DFT results

hexagonal WRe₃ in No. 187
functional: MS2
density of states within about 0.4 eV of the Fermi level: 0.950 states/eV per atom

cubic potassium hexachlorotellurate (K₂TeCl₆) in No. 225
functional: r2SCAN
mean electron mass: 0.55 electron masses

hexagonal HfZrW₂N₄ in No. 187, 1/1 superlattice
functional: PBEsol
density of states within about 0.4 eV of the Fermi level: 0.193 states/eV per atom

trigonal MnCdAsI in No. 156
functional: MACE-MPA-0 (machine-learned potential)
elastic constant C11: 35.46 GPa
elastic constant C12: 47.62 GPa
elastic constant C13: 19.44 GPa
elastic constant C33: 63.93 GPa
elastic constant C44: -0.21 GPa
highest zone-centre vibration of the computed cell: 152.8 cm⁻¹

trigonal Hg₄TeSSe₂ in No. 156, 1/1 superlattice
functional: PBE
volume: 31.6 Å³ per atom

indium sulfide (In₂S₃), 2D slab
functional: r2SCAN+D3(BJ)
remark: doubtful: it includes the strain energy of another functional's geometry
energy of formation: -0.77 eV per atom

BiInSeTe₂, 2D slab
functional: LDA
remark: doubtful
electron affinity: 5.08 eV

tetragonal CoNiCu₂Al₄ in No. 123, 1/1 superlattice
functional: PET-OMat-S (machine-learned potential)
elastic constant C44: 106.3 GPa
Poisson's ratio (Hill average): 0.311
longitudinal speed of sound in a polycrystal: 6.086 km/s
transverse speed of sound in a polycrystal: 3.186 km/s
elastic Debye temperature: 457.2 K

tetragonal Ni₆GaGe in No. 123, 1/1 superlattice
functional: PBE
density: 8.930 g/cm³
mean distance to the nearest neighbour: 2.527 Å
lattice constant a: 3.582 Å
lattice constant c: 7.165 Å
mean distance from Ga to its 12 nearest neighbours: 2.539 Å
mean distance from Ge to its 12 nearest neighbours: 2.528 Å

AgCuPdSn in Pmn21
functional: PBEsol
density of states within about 0.4 eV of the Fermi level: 0.357 states/eV per atom

orthorhombic AgCu₃Ni₂AlSn in No. 25, 1/1 superlattice
functional: PBEsol
energy of formation: -0.12 eV per atom

tantalum disulfide (TaS₂), 2D slab, bilayer, parallel stacking, S over Ta
functional: PBE+D3(BJ)
lattice constant a: 3.336 Å
mean distance to the nearest neighbour: 2.468 Å
height between the outermost atoms: 9.060 Å
spacing of the two layers' centres: 5.970 Å

PtClBr, 2D slab, 180°-twisted bilayer, Br-on-Br stacking
functional: LDA
density of states within about 0.2 eV of the Fermi level: 1.813 states/eV per atom

Ag in Fm-3m
functional: PET-OMat-S (machine-learned potential)
volume: 17.9 Å³ per atom
expt.: volume = 17.05 Å³/atom (293 K, diffraction)

zinc-blende gallium antimonide in No. 216
functional: PBEsol
volume: 28.5 Å³ per atom

cassiterite (tin dioxide)
functional: PBEsol
volume: 12.2 Å³ per atom
expt.: volume = 11.92 Å³/atom (diffraction)